Simulation summary

Task: estimate the TM result for MnMoIr6 (space group P-6m2) (1 + 1 superlattice).
Answer: density of states within about 0.4 eV of the Fermi level 0.783 states/eV per atom, spin polarisation near the Fermi level 40.12 % and largest spin moment on one atom 2.992 μB

Q: What does MACE-MPA-0 (machine-learned potential) give for delafossite silver aluminate (space group R3̄m, No. 166)?
A: The volume is 11.5 Å³ per atom.
In the lab, AgAlO2 (P63/mmc) shows a volume of 11.09 Å³/atom (diffraction).

Q: What does SevenNet-l3i5 (machine-learned potential) give for SrCaIr2O6 (space group C2/m) (2 + 2 superlattice)?
A: The volume is 12.2 Å³ per atom.

Task: estimate the rev-vdW-DF2 result for Ag4SbBi (space group F-43m).
Answer: density of states within about 0.4 eV of the Fermi level 0.368 states/eV per atom

Q: What does DFT-LDA give for NbIrSi (space group F-43m)?
A: The formation energy is -0.72 eV per atom.

Q: What does r²SCAN give for Ag₅Pd₅Sn₂ intermetallic (space group Pmma, No. 51) (superlattice period 2 + 2)?
A: The reflectance at 589 nm is 62.92 %, the refractive index at 589 nm is 1.889, the extinction coefficient at 589 nm is 3.468, the refractive index at 193 nm is 1.223 and the extinction coefficient at 193 nm is 1.579.

Task: estimate the HSE result for Ca4Pt4ZnCd (space group Pmmm) (1 + 1 superlattice).
Answer: volume 21.9 Å³ per atom

Task: estimate the MACE-MPA-0 (machine-learned potential) result for NiAuCuIn (space group P42/mmc).
Answer: formation energy -0.07 eV per atom

Q: What does r²SCAN give for Ca₂ZrSiO₆ (space group P4/mmm, No. 123) (superlattice period 1 + 1)?
A: The formation energy is -3.16 eV per atom.

Task: estimate the BLYP result for NbPt₃ intermetallic (space group I4/mmm, No. 139).
Answer: density of states within about 0.4 eV of the Fermi level 0.574 states/eV per atom

Q: What does HSE give for HfFeIr2Co2AlGa (space group Pm) (2 + 2 superlattice)?
A: The density of states within about 0.4 eV of the Fermi level is 0.151 states/eV per atom, the spin polarisation near the Fermi level is 93.44 % and the largest spin moment on one atom is 3.451 μB.

Q: What does PET-MAD-S 1.6 (machine-learned potential) give for ScTaN₂ (scandium tantalum nitride) (space group R3m, No. 160)?
A: The volume is 10.9 Å³ per atom.

Q: What does HSE give for Mg₃ZnSeSTe₂ (space group Pm, No. 6) (superlattice period 2 + 2)?
A: The volume is 27.9 Å³ per atom.

Task: estimate the r2SCAN+rVV10 result for Cu3Au-type MnNi₃.
Answer: formation energy -0.21 eV per atom

Task: estimate the r2SCAN+D3(BJ) result for NbSeS (space group P3m1, No. 156) (superlattice period 4 + 4).
Answer: density 5.445 g/cm³, mean distance to the nearest neighbour 2.534 Å, lattice constant a 3.416 Å, lattice constant c 24.62 Å, mean distance from S to its 3 nearest neighbours 2.481 Å and mean distance from Se to its 3 nearest neighbours 2.588 Å

Q: What does HISS+SOC give for an isolated sheet of PbAt₂ (bilayer, 180° twist, At on top of At)?
A: The ionization energy is 5.69 eV.